Simulation summary

Calculations on Zn6S3SeTe2 in P3m1 (+1.6% biaxial strain in the (0001) plane) with MACE-MPA-0+D3(BJ) (machine-learned potential) yield an energy relative to the unstrained cell of 3.949 meV/atom and a mean in-plane stress, positive in tension of 1.691 GPa.

With GGA-PBEsol, we obtain for Zn$_2$SSe in P$\bar{4}$m2, No. 115 (at 3 GPa) an enthalpy relative to the P3m1 structure of -4.49 meV/atom.

With GFN1-xTB (tight binding), we obtain for Si$_3$C in P$\bar{4}$m2, No. 115 ((001) biaxial strain, ε = +1.2%) (remark: without LO-TO splitting) a top optical phonon of 517 cm-1.

Calculations on ZrSn$_3$Se$_8$ in R$\bar{3}$m, No. 166 with r²SCAN yield a volume of 27 Å³/atom.

With GGA-PBEsol, we obtain for Tl3ZnCl5 in I4/mcm an energy of formation of -1.1 eV/atom.

With revPBE, we obtain for Ag (elemental silver) a Poisson's ratio (Hill average) of 0.361, a longitudinal speed of sound in a polycrystal of 3.461 km/s, a transverse speed of sound in a polycrystal of 1.615 km/s and an elastic Debye temperature of 204.4 K. Measurements on it find a Poisson's ratio of 0.37 (fcc, annealed), a longitudinal speed of sound of 3.646 km/s (298 K, quasi-isotropic), a transverse speed of sound of 1.59 km/s (polycrystal, 293 K) and a Debye temperature of 220 K (approximate, rounded value).

With LDA, we obtain for GaAlN$_2$ in Cm, No. 8 a calculated band gap of 3.1 eV.

With PW91, we obtain for Co$_2$OS in P$\bar{6}$m2, No. 187 (remark: doubtful) a density of states within about 0.2 eV of the Fermi level of 0.574 states/eV per atom.

Calculations on Ga$_7$P$_4$As$_3$ in R3m, No. 160 with GFN1-xTB (tight binding) yield a lowest optical phonon at the zone centre (negative if imaginary) of 33.88 cm⁻¹.

Calculations on cubic perovskite YAlO3 in Pm-3m with MACE-MPA-0 (machine-learned potential) yield a bulk modulus of 191 GPa. In the lab, YAlO3 (Pnma) shows a bulk modulus of 200.4 GPa.

Calculations on NbWO$_5$ in Amm2, No. 38 with r²SCAN yield a density of states within about 0.2 eV of the Fermi level of 0.412 states/eV per atom.

Calculations on HgHfNSb in P3m1, No. 156 with MACE-MPA-0 (machine-learned potential) (remark: doubtful: it relaxed to a cell whose proportions differ from the given one's by over 8%) yield an energy of formation of 0.3 eV/atom.

Calculations on Ga$_3$AlO$_6$ in Cm, No. 8 (-1.5% (001) biaxial strain, out-of-plane dimension fixed) with LDA yield a calculated band gap of 2.8 eV. Experiment gives Al0.5Ga1.5O3 (alloy, monoclinic beta, C2/m) a band gap of 5.15 eV (film, XPS energy loss onset).

With r²SCAN, we obtain for Cu$_2$ZnSnSe$_4$ (CZTSe) in I$\bar{4}$2m, No. 121 (at 4 GPa) a volume of 22 Å³/atom. When Cu2ZnSnSe4 (I-42m) at ambient pressure is measured, the volume is 22.93 Å³/atom (diffraction).

Calculations on Mg$_6$CdZnSe$_8$ in Cmmm, No. 65 with HSE06@PBE yield a calculated band gap of 1.1 eV.

With r²SCAN, we obtain for TaNb$_5$N$_6$ in P$\bar{6}$m2, No. 187 an energy of formation of -1.4 eV/atom.

With GW (G0W0@PBE), we obtain for rock-salt sodium fluoride a calculated smallest direct gap of 10.91 eV. When it is measured, the band gap is 11.5 eV (approximate value).

With PBE+rVV10L, we obtain for WMoN$_2$ in P$\bar{3}$m1, No. 164 a volume of 10 Å³/atom.

With GGA-PBE, we obtain for NaBiSe$_2$ in R$\bar{3}$m, No. 166 a density of 5.859 g/cm³, a mean distance to the nearest neighbour of 3.001 Å, a lattice constant a of 4.232 Å, a lattice constant c of 21.37 Å and a mean distance from the Na site to its 6 nearest neighbours of 3.072 Å. Measurements on NaBiSe2 (NaCl type, disordered cations, Fm-3m) find a density of 6.4 g/cm³ (powder, pycnometer).

With r²SCAN, we obtain for Ca$_2$Si (dicalcium silicide) in Fm$\bar{3}$m, No. 225 a calculated band gap of 0.8 eV. In the lab, Ca2Si (Pnma) shows a band gap of 0.9 eV (298 K, from conductivity slope or optical absorption edge, not stated which).

Calculations on 4H-silicon carbide in P6$_3$mc, No. 186 (+3% uniaxial deformation along [0001]) with r²SCAN yield a static permittivity of 10. In experiments on unstrained SiC (4H, P63mc), the static permittivity is 9.66 (300 K).

Calculations on MgBi$_2$TiO$_6$ in R3, No. 146 (+1.6% (0001) biaxial strain, out-of-plane dimension fixed) with PET-OMat-S (machine-learned potential) yield an energy relative to the unstrained cell of 5.938 meV/atom and a mean in-plane stress, positive in tension of 4.403 GPa.

Calculations on h-boron nitride in P6$_3$/mmc, No. 194 ((0001) biaxial strain, ε = +3%) with HSE06@PBE yield a calculated smallest direct gap of 4.605 eV. As measured, BN (hexagonal (h-BN), P63/mmc) has a smallest direct gap of 6.4 eV (film, 300 K, photocurrent spectroscopy).

Calculations on Hf$_2$Rh in I4/mcm, No. 140 with PET-OMAD-S (machine-learned potential) yield a volume of 19 Å³/atom.

Calculations on SnReSe$_2$Te$_2$ in Pm, No. 6 with r²SCAN+rVV10 yield a lattice constant a of 6.082 Å, a lattice constant b of 3.504 Å, a lattice constant c of 7.286 Å, a density of 7.712 g/cm³, a mean distance to the nearest neighbour of 2.606 Å and a β of the conventional cell of 95.27 °.

With GGA-PBE, we obtain for ZrTiO4 in Pmc21 an energy of formation of -3.2 eV/atom. Measurements on ZrTiO4 (Pbcn) find a formation enthalpy of -2024.1 kJ/mol (298 K).

Calculations on titania(B) with GGA-PBE yield a volume of 12 Å³/atom. In the lab, TiO2 (P42/mnm) shows a volume of 10.39 Å³/atom (300 K, diffraction).

Calculations on CrGe$_2$S$_3$ in Immm, No. 71 (uniaxial ε_[001] = +2.4%, ε$_⊥$ = 0) with GGA-PBEsol yield a density of states within about 0.2 eV of the Fermi level of 0.268 states/eV per atom, a spin polarisation near the Fermi level of 99.04 %, a largest spin moment on one atom of 3.505 μB, an energy relative to the unstrained cell of 3.627 meV/atom and a uniaxial stress, positive in tension of 2.849 GPa.

With GGA-PBEsol, we obtain for WAsO4 in I41/a a density of 8.041 g/cm³, a mean distance to the nearest neighbour of 1.926 Å, a lattice constant a of 5.030 Å, a lattice constant c of 10.54 Å and a mean distance from the As site to its 8 nearest neighbours of 2.262 Å.

With GGA-PBE, we obtain for otavite (CdCO3) in R-3c (-2.4% biaxial strain in the (10-10) plane) a calculated smallest direct gap of 3.665 eV.

Calculations on Ca$_6$AgIn in P$\bar{6}$m2, No. 187 with GGA-PBEsol yield a lowest optical phonon at the zone centre (negative if imaginary) of -73.04 cm⁻¹.

With MACE-MPA-0+D3(BJ) (machine-learned potential), we obtain for HfSiN$_2$O in Cc, No. 9 a bulk modulus of 88 GPa.